First-principles data

Q: What does PBE give for monoclinic ordered K3Ta0.5Nb0.5O8 (space group #5) (-3% (001) biaxial strain, out-of-plane dimension fixed)?
A: The average nearest-neighbor distance is 1.839 Å, the shortest Ta nearest-neighbour distance is 2.015 Å and the longest Ta–X distance (X = first-shell neighbor) is 2.068 Å.

Q: What does PET-OMat-S (machine-learned potential) give for TaVC2 (space group P4/mmm)?
A: The elastic constant C44 is 158.2 GPa.

Q: What does PET-OMAD-S (machine-learned potential) give for monoclinic ordered Ta1.5Nb1.5C2N (space group #6)?
A: The mean atomic volume is 11.7 Å3/atom.

Task: estimate the SevenNet-0 (machine-learned potential) result for tetragonal Mo2FeB2 (space group #127) (under uniaxial strain of +2% in the [100] direction).
Answer: strain energy 2.267 meV per atom and tension-positive uniaxial stress 3.402 GPa

Q: What does PBE give for InAl2N3 (space group P3m1)?
A: The cell length a is 3.254 Å, the c-axis length is 8.083 Å, the ρ is 4.721 g/cm3, the average nearest-neighbor distance is 1.935 Å, the shortest Al nearest-neighbour distance is 1.870 Å and the longest Al–X distance (X = first-shell neighbor) is 1.973 Å.

Q: What does PBE give for full-Heusler FeCo2In (under uniaxial strain of -2% in the [111] direction)?
A: The average electron speed at the Fermi level is 5.683 10⁵ m/s and the highest spin magnetic moment among all atomic sites is 2.854 μ_B.

Q: What does vdW-DF-C09 give for rhombohedral ordered Cd0.5Zn0.5Se (space group #166) (remark: doubtful: it includes the strain energy of another functional's geometry)?
A: The enthalpy of formation is -0.47 eV per atom.

Task: estimate the RPBE result for trigonal TiCo6Pb3Si3 (space group #156) (remark: doubtful: it includes the strain energy of another functional's geometry).
Answer: enthalpy of formation 0.19 eV per atom

Task: estimate the PET-OMat-S (machine-learned potential) result for orthorhombic Ba2FeSnO6 (space group #47) (remark: doubtful).
Answer: mean atomic volume 14.0 Å3/atom

Task: estimate the PBEsol result for Ni (space group P63/mmc) (started as P63/mmc).
Answer: total magnetic moment per atom 0.61 μ_B/atom
When Ni (fcc, Fm-3m) is measured, the saturation moment per atom is 0.6 μB.

Task: estimate the LDA result for rhombohedral Cr2Te3 (space group #148) (under uniaxial strain of +1.2% in the [0001] direction).
Answer: total magnetic moment per atom 0.01 μ_B/atom
Experiment gives unstrained CrTe1.5 (alloy, P-31c) a saturation moment per atom of 0.72 μB (5 K, magnetisation isotherm).

Q: What does PBE give for tetragonal PbWO4 (space group #141)?
A: The mean atomic volume is 18.0 Å3/atom.
Experiment gives PbWO4 (I41/a) a volume of 14.81 Å³/atom (290 K, diffraction).